First-principles data

- GaAlSb2 [P-4m2]: r²SCAN+rVV10 volume 29 Å3/atom
- rubidium vanadium selenide (RbV5Se8) [C2/m]: r²SCAN+rVV10 (remark: the magnetic order is undecided) magnetic moment 0.1 μ_B/atom
- Co2N (dicobalt nitride) [Pnnm], (121)-oriented surface: r2SCAN meta-GGA electron work function 4.5 eV
- tetragonal strontium magnesium tungstate: AFQMC on cohesion (against r²SCAN) auxiliary-field quantum Monte Carlo correction to the cohesive energy -0.02 eV atom⁻¹
- Zn2SiTe4 [I-42m]: HSE06 hybrid DFT calculated direct band gap 2.30 eV
- niobium gallium carbide (Nb3GaC2) [P6_3/mmc]: r2SCAN meta-GGA volume 13 Å3/atom
- AsTe [Fm-3m]: r2SCAN meta-GGA density ρ 6.55 g cm⁻³, E_hull (compound itself excluded from the hull) 152 meV atom⁻¹, E_coh per atom 2.42 eV atom⁻¹, electronic density of states at the Fermi level N(EF) 0.48 per eV per atom
- KTcO4 [P21/c]: HSE06 hybrid DFT calculated band gap Eg 5.0 eV
- Sr2Ca2As2O [I4/mmm]: HSE06 hybrid DFT calculated band gap Eg 1.8 eV
- Sn2Se3 (tin sesquiselenide) [P-3m1]: r2SCAN meta-GGA formation energy per atom -0.4 eV atom⁻¹
- Al2Se3 (aluminum selenide) [Cc]: evGW0 from r²SCAN minimum direct band gap (evGW0) 3.74 eV [experiment: band gap 3.1 eV (α, monoclinic)]
- hafnium tantalum boride (HfTaB2) [Amm2], (001)-oriented surface: r2SCAN meta-GGA γ_surf 2.8 J m⁻²
- lead aluminum oxide (PbAl2O5) [Cmcm]: r2SCAN meta-GGA volume 12 Å3/atom
- Na3Sc(BO3)2 [P2_1/c]: r2SCAN meta-GGA density ρ 2.91 g cm⁻³, E_hull (compound itself excluded from the hull) -14 meV atom⁻¹, E_coh per atom 5.73 eV atom⁻¹
- manganese cobalt silicide (Mn2Co3Si) [Cmmm]: PBEsol+DMFT at 600 K with a fixed double counting share of the density of states projected onto magnetic ions at the poorer gap edge in dynamical mean-field theory (0 if there is no gap or a wide band sets it) 0.00 %, DMFT average long-lived local moment per Mn atom 3.36 μB
- Ti4Sn intermetallic [P2_1/m], (102)-oriented surface: r2SCAN meta-GGA γ_surf 1.8 J m⁻²
- iron aluminum silicide (FeAlSi2) [Cmcm]: r2SCAN meta-GGA magnetic moment 0.0 μ_B/atom
- PmCu intermetallic [Cmcm], (111)-oriented surface: r2SCAN meta-GGA γ_surf 1.0 J m⁻²
- zirconium iron silicide (ZrFe5Si3) [P6_3/m]: r2SCAN meta-GGA density ρ 6.44 g cm⁻³, E_hull (compound itself excluded from the hull) 69 meV atom⁻¹, E_coh per atom 5.12 eV atom⁻¹, electronic density of states at the Fermi level N(EF) 0.59 per eV per atom
- Ag5Te4 [I4/m]: r²SCAN+rVV10 density ρ 8.14 g cm⁻³, E_hull (compound itself excluded from the hull) 60 meV atom⁻¹, E_coh per atom 2.88 eV atom⁻¹, electronic density of states at the Fermi level N(EF) 0.42 per eV per atom
- CaLaCrTiO6 [Pc]: r2SCAN meta-GGA bulk modulus B0 192 GPa
- scandium vanadium oxide (ScV2O6) [Cm]: r²SCAN+U formation energy per atom -2.8 eV atom⁻¹
- Ga2Si2O7 [C2/c]: r2SCAN meta-GGA modulus of rigidity 72 GPa, tensile modulus 182 GPa
- α-gadolinium metaborate: HSE06 hybrid DFT calculated band gap Eg 7.3 eV
- C36 ZrFe2 [P63/mmc]: r2SCAN meta-GGA volume 15 Å3/atom [experiment: ZrFe2 (Fd-3m): volume 14.83 Å³/atom (diffraction)]
- cubic BaSnO3 [Pm-3m]: r2SCAN meta-GGA modulus of rigidity 103 GPa, tensile modulus 253 GPa [experiment: shear modulus 99.9 GPa (cubic, ceramic, 298 K, about 95% dense), Young's modulus 244 GPa (cubic, ceramic, 298 K, about 95% dense)]
- MnPd6Zn5 [Cmmm], (010) surface: r2SCAN meta-GGA γ_surf 1.5 J m⁻²
- manganese cobalt rhodium arsenide (Mn2CoRhAs2) [Pm]: r2SCAN meta-GGA modulus of rigidity 59 GPa, tensile modulus 151 GPa
- strontium rhodium hydride (SrRh2H7) [Cmmm]: r2SCAN meta-GGA density ρ 5.66 g cm⁻³, E_hull (compound itself excluded from the hull) 14 meV atom⁻¹, E_coh per atom 3.27 eV atom⁻¹, electronic density of states at the Fermi level N(EF) 0.07 per eV per atom
- titanium molybdenum carbide (Ti4MoC4) [I4/m], plane: (0 0 1), along: 1 0 0: r2SCAN meta-GGA theoretical shear strength 24.8 GPa, shear strain γ at the maximum of the stress–strain curve 30 %
- LaRhO3 (lanthanum rhodate) [Pnma]: HSE06 hybrid DFT calculated band gap Eg 2.1 eV [experiment: band gap 1.6 eV (perovskite, approximate value)]
- nickel iridium oxide (NiIrO4) [P2/c]: r2SCAN meta-GGA bulk modulus B0 164 GPa